DFT results

ε-InSe (space group P-6m2), -1% biaxial strain in the (0001) plane
functional: LDA
calculated E_gap: 0.30 eV
experiment: unstrained InSe (P-6m2): band gap = 1.31 eV (4 K, near-band-edge photoluminescence peak)

orthorhombic Sc₃BN₄ (space group Cmc2₁, #36)
functional: PBE
remark: without LO-TO splitting
maximum zone-center phonon frequency (no LO-TO splitting): 1014 cm⁻¹

3C-SiC (space group F-43m), at 6 GPa
functional: MEAM (force field)
volume: 10.1 Å³/atom
experiment: SiC (F-43m) at ambient pressure: volume = 10.35 Å³/atom (diffraction)

orthorhombic Hf₂MgO₅ (space group Cmcm, #63)
functional: WC
remark: doubtful
electron effective mass m*: 0.48 m_0